1. LiSbO₂(010) surface in C2/c: r2SCAN+rVV10 electron affinity Eea calculated with a semilocal XC functional 3.04 eV, IE (semilocal DFT) 5.22 eV
2. Cu₂Al₂SeS₃(201̄) surface in C2: r2SCAN+rVV10 electron affinity Eea calculated with a semilocal XC functional 3.51 eV, IE (semilocal DFT) 5.52 eV
3. Cu₂ZrBr₆(112̄6) surface in R3̄: r2SCAN+rVV10 electron affinity Eea calculated with a semilocal XC functional 4.60 eV, IE (semilocal DFT) 6.07 eV
4. AgScP2S6 in P-31c, (0001) surface: r2SCAN+rVV10 electron affinity Eea calculated with a semilocal XC functional 4.13 eV, IE (semilocal DFT) 6.27 eV
5. ScOI (scandium oxyiodide) in C2/m, (100) surface: r2SCAN+rVV10 electron affinity Eea calculated with a semilocal XC functional 3.73 eV, IE (semilocal DFT) 6.04 eV
6. HgNbO₃(011̄) surface in P1̄: r2SCAN+rVV10 electron affinity Eea calculated with a semilocal XC functional 5.33 eV, IE (semilocal DFT) 8.00 eV
7. spinel cadmium indium oxide(111) surface: r2SCAN+rVV10 electron affinity Eea calculated with a semilocal XC functional 4.14 eV, IE (semilocal DFT) 5.70 eV
8. Sb₃TeI₇(0001) surface in P3m1: r2SCAN+rVV10 electron affinity Eea calculated with a semilocal XC functional 4.31 eV, IE (semilocal DFT) 5.98 eV
9. Cu₂CdSnTe₄(001) surface in I4̄2m: r2SCAN+rVV10 electron affinity Eea calculated with a semilocal XC functional 4.35 eV, IE (semilocal DFT) 4.69 eV
10. TlSrF₅(110) surface in C2/c: r2SCAN+rVV10 electron affinity Eea calculated with a semilocal XC functional 4.74 eV, IE (semilocal DFT) 8.33 eV
11. MgSnI4 in P-31m, (0001) surface: r2SCAN+rVV10 electron affinity Eea calculated with a semilocal XC functional 3.31 eV, IE (semilocal DFT) 5.83 eV
12. Na2PdCl6 in R-3, (0001) surface: r2SCAN+rVV10 electron affinity Eea calculated with a semilocal XC functional 6.19 eV, IE (semilocal DFT) 8.04 eV
13. PbS2O6F2 in P-3, (0001) surface: r2SCAN+rVV10 electron affinity Eea calculated with a semilocal XC functional 3.64 eV, IE (semilocal DFT) 8.07 eV
14. PbBi₂Nb₂O₉ (lead bismuth niobate) in I4/mmm, (001) surface: r2SCAN+rVV10 electron affinity Eea calculated with a semilocal XC functional 3.36 eV, IE (semilocal DFT) 5.01 eV
15. TiSi₂O₆(110) surface in C2/c: r2SCAN+rVV10 electron affinity Eea calculated with a semilocal XC functional 4.04 eV, IE (semilocal DFT) 7.92 eV
16. TlAsO3 in R-3, (0001) surface: r2SCAN+rVV10 electron affinity Eea calculated with a semilocal XC functional 2.37 eV, IE (semilocal DFT) 5.15 eV
17. HgInGaS4 in I-4, (100) surface: r2SCAN+rVV10 electron affinity Eea calculated with a semilocal XC functional 5.29 eV, IE (semilocal DFT) 7.06 eV
18. UO₂F₂ (uranyl difluoride) in R3̄m, (0001) surface: r2SCAN+rVV10 electron affinity Eea calculated with a semilocal XC functional 6.38 eV, IE (semilocal DFT) 9.10 eV
19. Ga₂TeS₂(110) surface in I4₁md: r2SCAN+rVV10 electron affinity Eea calculated with a semilocal XC functional 3.38 eV, IE (semilocal DFT) 5.77 eV
20. KHg₂(SO₃)Cl₃(100) surface in Cmc2₁: r2SCAN+rVV10 electron affinity Eea calculated with a semilocal XC functional 3.96 eV, IE (semilocal DFT) 7.17 eV
21. LaWO4Cl in Pnma, (100) surface: r2SCAN+rVV10 electron affinity Eea calculated with a semilocal XC functional 5.20 eV, IE (semilocal DFT) 9.02 eV
22. K₂Pt(NO₂)₃Cl₃(011) surface in P2₁/m: r2SCAN+rVV10 electron affinity Eea calculated with a semilocal XC functional 3.84 eV, IE (semilocal DFT) 6.95 eV
23. P-copper tungsten sulfide(001) surface: r2SCAN+rVV10 electron affinity Eea calculated with a semilocal XC functional 4.41 eV, IE (semilocal DFT) 5.81 eV
24. WTe₂ (tungsten telluride) in P6₃/mmc, (0001) surface: r2SCAN+rVV10 electron affinity Eea calculated with a semilocal XC functional 3.86 eV, IE (semilocal DFT) 4.59 eV
25. MgGa2Se4 in R-3m, (0001) surface: r2SCAN+rVV10 electron affinity Eea calculated with a semilocal XC functional 4.41 eV, IE (semilocal DFT) 5.30 eV
26. Sb₂Te₅O₁₆F₈(100) surface in P2₁/c: r2SCAN+rVV10 electron affinity Eea calculated with a semilocal XC functional 7.45 eV, IE (semilocal DFT) 9.77 eV
27. SrAg2S2 in I41/amd, (001) surface: r2SCAN+rVV10 electron affinity Eea calculated with a semilocal XC functional 2.48 eV, IE (semilocal DFT) 4.86 eV
28. In(TeO3)Br in P21/c, (100) surface: r2SCAN+rVV10 electron affinity Eea calculated with a semilocal XC functional 3.54 eV, IE (semilocal DFT) 7.03 eV
29. ZnTe (zinc telluride), (110) surface: r2SCAN+rVV10 electron affinity Eea calculated with a semilocal XC functional 3.39 eV, IE (semilocal DFT) 5.32 eV; vs observed: ionisation energy 5.75 eV ((110) face); ZnTe (F-43m): electron affinity 3.5 eV (300 K)